ordered KTa0.5Nb0.5O3 (Pm, #6); r2SCAN meta-GGA; magnetization M 0.0 μB/atom
YAg3Zn2 (P6/mmm, #191), element: Y; PBEsol, harmonic; lowest zone-centre optic phonon wavenumber calculated with PBEsol (negative when imaginary) 27 1/cm; PBEsol wavenumber of the highest mode at q = 0 with no LO-TO correction 233 1/cm; PBEsol-calculated frequency of the lowest-lying cell-doubling phonon (negative for an unstable mode) -28 1/cm; most negative phonon frequency (PBEsol, 0 if no imaginary modes) -28 1/cm; maximum phonon frequency (PBEsol) 262 1/cm
monoclinic arsenic telluride; r2SCAN meta-GGA; highest hole effective mass in any crystal direction 1.37 m0; energy separation to the next band at the valence band maximum 0.42 eV; minimum CB to CB+1 separation ΔE_min around the CBM 0.15 eV; smallest energy separation to the next band among states near the valence band maximum 0.14 eV; r2SCAN conduction-band N_v*K* 5.0; vs lab value: hole mass 0.5 m_e
ordered RbMg0.5Cd0.5Sb (P-6m2, #187); r2SCAN+rVV10; E_form -0.6 eV per atom
ZrCuGa (P-6m2, #187); r2SCAN meta-GGA; crystal density 7.57 g/cm³; energy relative to the most stable decomposition products 13 meV per atom; cohesive energy E_c 4.64 eV per atom; DOS at the Fermi level 0.50 per eV per atom
MgAl2B4 (Immm, #71); linear response in r2SCAN; e-ph coupling parameter λ from the r²SCAN meta-GGA 0.26
Cs2KCuO2 (P42/mnm, #136); r2SCAN+rVV10; theoretical band-gap energy 1.5 eV
Mg2In2SeS4 (P-3m1, #164); HSE06 hybrid DFT; theoretical E_g (direct) 1.23 eV
claudetite II (arsenic trioxide); r2SCAN with independent particles and HSE06's gap, at 589 nm; Δn at 589 nm (for hν < direct E_g) 0.068; n at 589 nm (for ħω < direct E_g) 1.94
ordered Zr0.75Ti0.25O2 (I-42m, #121); r2SCAN meta-GGA; magnetization M 0.0 μB/atom
RbF2 (C2/m, #12); r2SCAN+rVV10; E_form -2.0 eV per atom
La2SnTe (R-3m); DFT (PBE); magnetization M 0.0 μB/atom
SrCuSeF (P4/nmm); r2SCAN meta-GGA; optical dielectric constant 5.33; frequency of the lowest Γ-point optical mode 41 1/cm; max. Gamma-point phonon frequency (incl. LO/TO splitting) 381 1/cm
α-quartz SiO2 (P3221), temperature: 300; r2SCAN meta-GGA; fractional four-phonon contribution to the inverse lifetime of heat-carrying phonons at room temperature from Boltzmann transport theory at the r2SCAN level 27 %; phonon MFP at 50% of cumulative κ_L at room temperature from the Boltzmann transport equation with r2SCAN 7.5 nm
LuCuSb2 (P4/nmm, #129); PBEsol with the coupling to phonons; electronic specific heat coefficient γ 3.47 mJ/(mol K²)
KAu2 (P6/mmm, #191); r2SCAN meta-GGA; cell volume per atom 28 Å³/atom; vs lab value: KAu2 (P63/mmc): volume 22.34 Å³/atom (diffraction)
InGa3Se2S2 (P3m1), start: r²SCAN; G0W0@r2SCAN; smallest direct energy gap from single-shot GW with r²SCAN orbitals and eigenvalues 2.09 eV; difference between the direct and fundamental band gaps (G0W0 from r2SCAN) 0.00 eV
LaAu2Cd2 (I4/mmm); r2SCAN meta-GGA; highest zone-centre vibrational wavenumber excluding the longitudinal-optical (LO) shift 138 1/cm; wavenumber of the softest optical phonon 51 1/cm; ν(La) for oscillation in unison with its own images 77 1/cm
Li2SrTiO4 (I-42m, #121); r2SCAN meta-GGA; largest squared coupling factor of the longitudinal thickness mode 4.1 %; maximum longitudinal piezoelectric coefficient d_33 9.3 pC/N; e_33,max 0.69 C/m²; highest e31,f of a substrate-clamped film 1.15 C/m²; maximum piezoelectric voltage constant g_33 97.8 mV m/N; maximum piezoelectric energy-harvesting FOM (e31,f)²/(ε_0ε_r) 13.8 GPa
MgPtSi (F-43m, #216); r2SCAN meta-GGA; E_form -0.6 eV per atom
Li3Ge2Cl7 (P1, #1); DFT (PBEsol); magnetization M 0.0 μB/atom
bismuth uranate (Bi2UO6) (P-3m1, #164); HSE06 hybrid DFT; theoretical E_g (direct) 3.08 eV
lithium amide (LiNH2) (P2/c, #13); r2SCAN+rVV10; magnetization M 0.0 μB/atom
Na2CuP (Cmcm, #63); r2SCAN+rVV10, averaged at 300 K; average effective mass of holes 0.72 m0
Na6SnAs (P-6m2, #187); r2SCAN meta-GGA; crystal density 2.48 g/cm³; energy relative to the most stable decomposition products 42 meV per atom; cohesive energy E_c 1.92 eV per atom; DOS at the Fermi level 0.31 per eV per atom
Ba2NiSi (Pbcm, #57); r2SCAN meta-GGA (remark: the magnetic order is undecided); magnetization M 0.0 μB/atom
Cr2S2IBr (Pmm2); r2SCAN+rVV10; crystal density 4.34 g/cm³; energy relative to the most stable decomposition products 9 meV per atom; cohesive energy E_c 3.73 eV per atom
YCd2 (I4/mmm); DFT (PBE); site magnetic moment (max.) 0.14 Bohr magnetons; net magnetization 0.00 T; absolute value of the spin polarization at E_F 0.0 %; energetic preference for ferromagnetism over the lowest-lying alternative ordering -1 meV per magnetic atom
ordered W0.5Mo0.5O3 (P1, #1); r2SCAN+rVV10 (remark: without LO-TO splitting); highest phonon wavenumber at q = 0 (without LO–TO splitting) 1021 1/cm
sodium lutetium tungstate (NaLuW2O8) (I-4, #82); r2SCAN meta-GGA; highest zone-centre vibrational wavenumber excluding the longitudinal-optical (LO) shift 922 1/cm; position of the strongest Raman peak between 120 and 400 cm⁻¹ 336 1/cm; absolute Raman efficiency of the dominant line in the 120–400 cm⁻¹ window 156.4 10⁻⁹ per cm and steradian; total Raman efficiency S_tot in the 120–400 cm⁻¹ window without LO lines 406.5 10⁻⁹ per cm and steradian; Raman area ratio A_peak/A_total (strongest peak within 120–400 cm⁻¹ over full spectrum) 13 %
Rh2TiGa (Fm-3m, #225); r2SCANh; cell volume per atom 14 Å³/atom
LaIr2Al (R-3m, #166); linear response in PBEsol; electron-phonon coupling strength 0.47